We ran HSE06 hybrid DFT on iron monostannide (space group C2/m, #12) and found that its theoretical E_g is 0.0 eV. As measured, FeSn (P6/mmm) has a band gap of 0 eV (metallic, no gap).
We ran r2SCAN meta-GGA on ZnAuPt6 (space group P4/mmm, #123) and found that its ⟨V_Bader⟩(Pt) is 16.2 Å3, its ⟨V_Bader⟩(Au) is 15.5 Å3 and its ⟨V_Bader⟩(Zn) is 9.6 Å3.
We ran r2SCAN+U on TlMn(SO4)2 (space group P-1) and found that its magnitude of the Mn spin magnetic moment with spin-orbit coupling is 3.41 μB.
We ran r2SCAN meta-GGA on PtTl3K3O8 (space group R-3m, #166) and found that its shear modulus is 35.8 GPa, its Young's modulus (Y) is 93.3 GPa, its Poisson's ratio ν is 0.30, its calculated density is 7.21 g/cm³, its bulk modulus is 76.8 GPa and its Ranganathan–Ostoja-Starzewski anisotropy index is 0.38.
We ran r2SCAN meta-GGA on IrCaF6 (space group Fm-3m, #225) and found that its occupation n_5d per Ir atom is 6.4, its occupied Ir 5d band centre relative to the VBM is -3.32 eV, its occupation n_2p per F atom is 5.6 and its occupied F 2p band centre relative to the VBM is -4.63 eV.
When SrNa2I2Br2 (space group C2/m, #12) is calculated with r2SCAN+rVV10, the electron effective mass is 0.33 m_e.
We ran r2SCAN+rVV10 on Sm2Na3SbTe6 (space group C2/m, #12) and found that its volume is 32 Å³ per atom.
We ran r2SCAN+U on GaMn3Li2O8 (space group C2/m, #12) and found that its average Bader charge of Li is 0.90 e, its average Bader charge of Mn is 1.94 e, its average Bader charge of Ga is 1.98 e and its average Bader charge of O is -1.20 e.
We ran r2SCAN meta-GGA on LaRuGeF (space group P4/nmm) and found that its N(E_F) is 0.28 per eV per atom.
We ran r2SCAN meta-GGA on Zn5AgCa (space group Pnma, #62) and found that its volume is 17 Å³ per atom.
When CeNa6O5 (space group I4mm, #107) is calculated with r2SCAN meta-GGA, the EFG V_zz (Ce) is 21.7 ×10²¹ V/m² and the electric field gradient asymmetry η at the cerium nucleus is 0.00.
We ran r2SCAN + spin-orbit coupling on Ag2SnF6 (space group P21/c) and found that its VB spin splitting is 0.00 meV, its valence-band spin-splitting coefficient α is 0.00 eV Å, its conduction-electron spin splitting is 0.00 meV and its spin-splitting coefficient α for conduction electrons is 0.00 eV Å.
When TaMn2Ga5 (space group I4/mmm) is calculated with r2SCAN meta-GGA, the interband imaginary permittivity ε″ at 3 eV is 18 and the interband imaginary permittivity ε″ at 5 eV is 15.
We ran r2SCAN meta-GGA on gadolinium pyrogermanate (space group P4_12_12, #92) and found that its occupation n_5d per Gd atom is 1.1, its occupied Gd 5d band centre relative to the VBM is -2.32 eV, its occupation n_4f per Gd atom is 7.1, its occupied Gd 4f band centre relative to the VBM is -1.81 eV, its occupation n_4s per Ge atom is 0.6 and its occupied Ge 4s band centre relative to the VBM is -6.62 eV.
When Ca2Pd6BAs (space group Pmmn) is calculated with r2SCAN meta-GGA, the N(E_F) is 0.35 per eV per atom.
When Zn2RhBa (space group R-3m, #166) is calculated with r2SCAN meta-GGA, the N(E_F) is 0.47 per eV per atom.
We ran r2SCAN+rVV10 on Cs9ScO4 (space group I4/mcm) and found that its EFG V_zz (Sc) is -1.21 ×10²¹ V/m², its electric field gradient asymmetry η at the scandium nucleus is 0.00, its magnitude of e²qQ/h at the Sc site is 6.44 MHz, its highest NQR transition frequency for Sc is 1.38 MHz, its EFG V_zz (O) is -2.57 ×10²¹ V/m² and its electric field gradient asymmetry η at the oxygen nucleus is 0.31.
We ran r2SCAN meta-GGA on FeLa2Si3 (space group Fmmm, #69) (remark: metallic, and in good metals electrons carry most of the heat) and found that its B/G ratio is 1.36, its longitudinal acoustic velocity is 5.75 km s⁻¹, its speed of sound (transverse waves) is 3.50 km s⁻¹, its Debye sound velocity v_D is 3.87 km s⁻¹, its T_Debye is 412 K and its κ_min is 0.91 W/mK.
We ran r2SCAN+rVV10 on Rb4NaCe3Te8 (space group R-3m) and found that its volume is 39 Å³ per atom.
We ran r2SCAN meta-GGA on Zr3HfSb2P2 (space group P3m1, #156) and found that its closest Hf–P contact distance is 2.58 angstrom, its closest Zr–P contact distance is 2.60 angstrom, its closest Hf–Sb contact distance is 2.93 angstrom and its closest Zr–Sb contact distance is 2.96 angstrom.
When CuHf4P (space group P4/mcc, #124) is calculated with r2SCAN meta-GGA, the plasma energy is 3.11 eV, the RMS Fermi velocity is 2.94 ×10⁵ m/s, the ρ_0 × λ is 16.8 ×10⁻¹⁶ Ω m², the ω_p,min is 2.72 eV, the largest principal plasma frequency is 3.78 eV and the product of bulk resistivity and mean free path (ρ_0λ) along the optimal axis is 13.2 ×10⁻¹⁶ Ω m².
When HgCa2Rb3F9 (space group P-3m1, #164) is calculated with r2SCAN meta-GGA, the electron effective mass is 1.10 m_e.
We ran r2SCAN+rVV10 on RhH2Cl6 (space group C2/c, #15) and found that its heat of formation is -0.6 eV per atom.
We ran r2SCAN+rVV10 on AlBiBaSe4 (space group P2_1/m, #11) and found that its occupation n_4p per Se atom is 4.8 and its occupied Se 4p band centre relative to the VBM is -1.96 eV.
We ran r2SCAN meta-GGA on CuNi2Ba2N2 (space group Cmce, #64) and found that its EFG V_zz (Ba) is -14.1 ×10²¹ V/m², its electric field gradient asymmetry η at the barium nucleus is 0.81, its magnitude of e²qQ/h at the Ba site is 80.6 MHz, its highest NQR transition frequency for Ba is 44.5 MHz, its EFG V_zz (Ni) is -5.06 ×10²¹ V/m² and its electric field gradient asymmetry η at the nickel nucleus is 0.35.
When Fe2PrSi2 (space group I4/mmm, #139) is calculated with r2SCAN meta-GGA, the EFG V_zz (Fe) is -1.66 ×10²¹ V/m², the electric field gradient asymmetry η at the iron nucleus is 0.00, the EFG V_zz (Si) is 2.37 ×10²¹ V/m² and the electric field gradient asymmetry η at the silicon nucleus is 0.00.
When RhBaSi2 (space group Cmcm, #63) is calculated with r2SCAN meta-GGA, the reflectance at 450 nm is 37 %, the reflectance at 550 nm is 36 %, the reflectance at 633 nm is 43 % and the reflectance at 650 nm is 45 %.
We ran r2SCAN+U on MnKCsF4 (space group I4mm, #107) and found that its closest Mn–F contact distance is 2.08 angstrom, its closest K–F contact distance is 2.80 angstrom and its closest Cs–F contact distance is 2.83 angstrom.
When Cs2Hg3S4 (space group Ibam) is calculated with HSE06 hybrid DFT, the theoretical min. direct gap is 2.90 eV, the theoretical band gap including spin-orbit coupling is 2.89 eV and the theoretical minimum vertical band gap in the presence of SOC is 2.89 eV. As measured, it has a band gap of 2.81 eV (direct).
We ran r2SCAN+U on VTiO4 (space group Pm, #6) and found that its electron effective mass is 1.80 m_e.
When Rh2Se3 (space group P-31c, #163) is calculated with r2SCAN meta-GGA, the interband imaginary permittivity ε″ at 3 eV is 13 and the interband imaginary permittivity ε″ at 5 eV is 6.1.
When C14H20O4 (space group P-1, #2) is calculated with r2SCAN+rVV10, the C44 is 4.3 GPa, the C55 is 3.6 GPa, the C66 is 9.0 GPa, the C14 is -1.0 GPa, the C15 is -0.7 GPa and the C16 is -1.1 GPa.